Calculated properties

crystal, symmetry, case, functional, result, observed
RuO2F2, Cmce, -, HSE06+D3, calculated band gap 2.82 eV, -
AcNbO4, "I4_1/a, tetragonal", -, DFT-r2SCAN, E_form -3.42 eV per atom, -
MgTi2ZnAl4, Pmmm, spin-orbit: if heavy, DFT-r2SCAN, "r2SCAN resistivity of a square wire of width 8 nm at 300 K, including any spin-orbit correction 22.1 μΩ-cm", -
Al7Ta3N12, P31m, -, DFT-PBEsol, bandgap calculated with spin–orbit coupling (SOC) 1.14 eV, -
BaMg2Sb2, P-3m1, "temperature: 300, bands: hse06, carriers: electrons, doping: 19", "strained cells' levels (r2SCAN, without spin-orbit coupling)", deformation potential constant E_1 for electrons 2.6 eV, -
YTiGe, "I4/mmm, tetragonal", -, DFT (LDA), shear modulus 43 GPa; Young's modulus 113 GPa, -
Cs2PtC18H18Br6, "P-3m1, trigonal", -, r2SCAN+rVV10, volumetric mass density 3.57 g/cm^3; cohesive energy 4.72 eV per atom, -
GaGeCN, "P3m1, trigonal", -, DFT-HSE06, calculated E_g^dir 3.09 eV; bandgap calculated with spin–orbit coupling (SOC) 3.07 eV; volumetric mass density 6.01 g/cm^3; E_compound − E_competing phases 218 meV atom⁻¹, -
V12Al3C8, "P6_3/mcm, hexagonal", -, DFT-r2SCAN, shear modulus 159 GPa; Young's modulus 382 GPa, -
Sr3Mg2CdZn3Sb6, "P31m, trigonal", (0001) slab, DFT-r2SCAN, γ_surf 0.38 J/m², -
KNa3Ta4Si8O28, P1, (100) surface, DFT-r2SCAN, γ_surf 1.16 J/m², -
Ag3NOF8, "P4/n, tetragonal", (101) slab, r2SCAN+rVV10, γ_surf 0.36 J/m², -
PbCu2WO6, Cmcm, -, r2SCAN+U, volumetric mass density 7.31 g/cm^3; E_compound − E_competing phases 94 meV atom⁻¹, -
PtGe2, "Fm-3m, cubic", -, DFT-r2SCAN, volume per atom 18.1 A^3/atom, PtGe2 (Pnnm): volume = 17.39 Å³/atom (diffraction)
SrRh2Si2, "I4/mmm, tetragonal", -, DFT-r2SCAN, volumetric mass density 6.46 g/cm^3; E_compound − E_competing phases -108 meV atom⁻¹; cohesive energy 5.39 eV per atom; density of states at the Fermi level 0.26 per eV per atom, -
Cu2Ta4O11, P21/c, -, r2SCAN+U, shear modulus 50 GPa; Young's modulus 139 GPa, -